DFT-PBEsol gives tetragonal V2ScYSi4S4 (space group No. 107) (ε_biax = +1.6% in the (001) plane) a V/N of 15.9 Å^3/atom.
Measurements on unstrained AgLi (Pm-3m) find a volume of 15.90 Å³/atom (diffraction). PET-OMat-S (machine-learned potential) predicts that CsCl-type AgLi (space group No. 221) (under uniaxial strain of +1% in the [110] direction) has a V/N of 16.1 Å^3/atom.
rev-vdW-DF2 gives monoclinic WSTe (space group No. 6) (ε_biax = -1% in the (001) plane) an a-axis length of 5.708 Å, a b-axis length of 3.313 Å, a unit-cell parameter c of 13.69 Å, a ρ of 8.809 g/cc, a mean nearest-neighbour distance of 2.518 Å and a minimum distance from Te to its nearest neighbors of 2.707 Å.
DFT-PBE predicts that orthorhombic TaOS (space group No. 65) has a formation enthalpy of -1.66 eV/atom.
DFT (LDA) gives Ba2RuNbO6 (space group P4/mmm) (+2% uniaxial strain along [110]) a net magnetization of 0.06 Bohr magnetons per atom.
DFT (LDA) predicts that SnZnO2 (space group R-3m) (at 12 GPa) has a mean density of states in a window of roughly ±0.2 eV centred on E_F of 0.131 states/eV per atom.
DFT (LDA) predicts that a 2D form of Sn3ZrS8 (in-plane ε_xx = ε_yy = -1.2%) has an electron effective mass m* of 0.34 m_e.
DFT-PBE predicts that trigonal HfSi3C4 (space group No. 156) (remark: doubtful: the cell is unstable against strain in DFT) has a C11 of 374.1 GPa, a C12 of 89.78 GPa, a C13 of 72.80 GPa, a C33 of 446.0 GPa and a C44 of -123.7 GPa.
SevenNet-0 (machine-learned potential) gives Pt3Cu5 (space group P2/m) a Voigt–Reuss–Hill shear modulus of 58.34 GPa, an isotropic Young's modulus in the Voigt–Reuss–Hill (VRH) scheme of 158.2 GPa, a Hill-averaged Poisson ratio of 0.356, a longitudinal acoustic velocity (polycrystalline average) of 4.333 km s⁻¹, a v_t (polycrystal) of 2.050 km s⁻¹ and a Θ_D (elastic) of 288.4 K.
DFT-PBE gives monoclinic Ga2BP3 (space group No. 9) a V/N of 17.4 Å^3/atom.
DFT-PBE predicts that tetragonal Cr2InAgO8 (space group No. 82) (remark: doubtful) has an orientationally averaged effective hole mass (harmonic average) of 2.389 m_e.
SevenNet-l3i5 (machine-learned potential) gives a sheet of SnO (+0.5% uniaxial strain along a shortest lattice vector) an energy difference ΔE with respect to the unstrained lattice of 0.017 meV/atom and a uniaxial stress as force per unit width (positive for tension) of 0.030 N/m.
rVV10 predicts that rhombohedral CdSnSeTe (space group No. 160) (keeping the SnGeSeTe lattice) (remark: without LO-TO splitting) has a maximum zone-center phonon frequency (no LO-TO splitting) of 133 cm-1.
WC gives tetragonal Al2RuCo (space group No. 123) (under uniaxial strain of +1.5% in the [001] direction) a mean density of states in a window of roughly ±0.2 eV centred on E_F of 0.538 states/eV per atom and a mean Fermi velocity ⟨v_F⟩ of 4.030 10⁵ m/s.
SCAN predicts that tetragonal Hf4Sr2PbBaO12 (space group No. 139) (at 5 GPa) has a calculated direct band gap of 4.045 eV.
DFT-PBE predicts that orthorhombic ordered Mg0.5Hg0.5F2 (space group No. 65) (ε_biax = +0.8% in the (100) plane) has a softest optical mode frequency at q = 0 (negative if unstable) of 37.88 cm-1 and a ⟨ε_∞⟩ of 2.650.
DFT-PBEsol gives MgCd3S2Se2 (space group Cm) (-1% biaxial strain in the (001) plane) an a-axis length of 13.76 Å, a b-axis length of 4.145 Å, a unit-cell parameter c of 7.304 Å, a ρ of 4.714 g/cc, a mean nearest-neighbour distance of 2.523 Å and a minimum distance from S to its nearest neighbors of 2.478 Å.
SevenNet-0 (machine-learned potential) gives SnSi3C2Ge2 (space group Pm) a Voigt–Reuss–Hill shear modulus of 36.99 GPa, an isotropic Young's modulus in the Voigt–Reuss–Hill (VRH) scheme of 98.47 GPa, a Hill-averaged Poisson ratio of 0.331, an estimated Vickers hardness (empirical correlation) of 5.585 GPa, a longitudinal acoustic velocity (polycrystalline average) of 5.606 km s⁻¹ and a v_t (polycrystal) of 2.817 km s⁻¹.
DFT-PBE gives orthorhombic ordered AlP0.75As0.25 (space group No. 38) (ε_biax = +1% in the (001) plane) an ε_s of 10.8.
DFT (LDA) predicts that a 2D form of arsenic has an average in-plane Young's modulus of the sheet of 56.79 N/m.
WC gives GeZrSi2O8 (space group I-4m2) a calculated band-gap energy of 1.03 eV.
DFT-PBEsol gives orthorhombic Sn2ScAuO6 (space group No. 25) a ρ of 7.086 g/cc, a mean nearest-neighbour distance of 2.031 Å, an a-axis length of 3.984 Å, a b-axis length of 8.515 Å, a unit-cell parameter c of 3.975 Å and an average of the 6 shortest interatomic distances from the Sn site of 2.076 Å.
PET-OMat-S (machine-learned potential) predicts that rhombohedral Al2NP (space group No. 160) (Pm ordered phase, 50% dissimilar pairs) has a V/N of 15.2 Å^3/atom.
HSE06@PBE predicts that monoclinic Al2Ga3InP6 (space group No. 8) (ε_biax = +0.8% in the (100) plane) has a calculated direct band gap of 2.133 eV.